Relaxed structures from a DFT study of K on Ge's site in GeO2 (P42/mnm)

They can include metastable forms and reference structures, such as a clean host or a free molecule. Learned potentials proposed many of the starting structures, and made any amorphous part.

A periodic cell (Ge31KO64, charge -1), relaxed in DD-RSH-CAM:
96
Lattice="0 8.8233 -5.7402 8.8233 0 -5.7402 -8.8233 0 -5.7402" pbc="T T T"
O 0.895 7.923 -15.587
O -1.346 7.409 -14.314
Ge 0.087 8.724 -14.267
O 0.857 3.547 -12.914
O -0.856 5.233 -12.89
Ge -2.205 6.61 -12.907
Ge 2.246 6.588 -12.908
O -3.549 7.965 -12.911
O 5.271 7.979 -12.92
O 0.892 7.941 -12.84
K -0.234 0.34 -11.479
O -1.324 2.983 -11.479
Ge 0.04 4.408 -11.479
O 1.391 5.738 -11.478
O -3.074 5.765 -11.478
O -1.35 7.45 -11.479
O 3.092 7.447 -11.478
O -5.782 7.49 -11.479
Ge -4.418 8.816 -11.479
Ge 4.424 8.816 -11.479
Ge 2.291 2.238 -10.051
O -3.599 3.611 -10.062
O -0.857 5.233 -10.067
Ge -2.205 6.61 -10.05
Ge 6.616 6.572 -10.055
O 0.891 7.941 -10.118
Ge -2.316 2.327 -10.026
O 0.856 3.547 -10.043
O 5.278 3.558 -10.015
O -5.289 5.293 -10.036
O 3.573 5.269 -10.034
Ge 2.246 6.588 -10.049
Ge -6.674 6.678 -10.023
O -3.549 7.965 -10.047
O 5.272 7.979 -10.037
O -1.171 0.855 -9.603
Ge 0.088 8.723 -8.69
O -3.081 1.391 -8.592
O 1.367 1.367 -8.608
O 5.742 1.391 -8.625
O -5.748 3.073 -8.618
O -1.389 3.113 -8.604
O 3.075 3.073 -8.599
O 7.435 3.114 -8.613
Ge -8.806 4.412 -8.6
Ge -4.426 4.447 -8.6
Ge 0.017 4.412 -8.617
Ge 4.397 4.447 -8.618
O -7.443 5.724 -8.573
O 1.38 5.724 -8.644
O -3.064 5.756 -8.613
O 5.759 5.756 -8.604
O -5.723 7.448 -8.58
O -1.346 7.409 -8.643
O 3.101 7.449 -8.637
Ge -4.411 8.799 -8.602
Ge 4.413 8.799 -8.614
O 0.895 7.923 -7.37
O -5.206 0.858 -7.199
O 3.572 0.86 -7.167
Ge -6.532 2.238 -7.167
Ge -2.194 2.22 -7.164
Ge 2.199 2.203 -7.176
Ge 6.507 2.327 -7.192
O -3.545 3.558 -7.202
O 0.859 3.556 -7.173
O 5.225 3.611 -7.155
O -0.84 5.232 -7.191
O -5.25 5.269 -7.183
O 3.534 5.293 -7.181
Ge -2.207 6.572 -7.162
Ge 2.15 6.678 -7.195
O -0.826 0.835 -7.15
Ge -0.002 0 -5.739
O -3.04 1.359 -5.738
O 1.369 1.356 -5.739
O 5.77 1.38 -5.739
O -7.193 1.475 -5.739
O -1.34 3.062 -5.738
O 3.052 3.072 -5.738
O -5.659 3.157 -5.739
Ge -4.373 4.403 -5.738
Ge 0.02 4.438 -5.739
Ge 4.33 4.482 -5.739
O -3.118 5.684 -5.739
O 1.35 5.785 -5.739
O -1.463 7.283 -5.739
O -0.826 0.834 -4.328
O -5.206 0.857 -4.279
O 3.573 0.86 -4.31
Ge -2.194 2.22 -4.312
Ge 2.199 2.204 -4.301
O 0.859 3.556 -4.305
O -0.84 5.233 -4.287
O 1.368 1.367 -2.869
O -1.169 0.856 -1.874
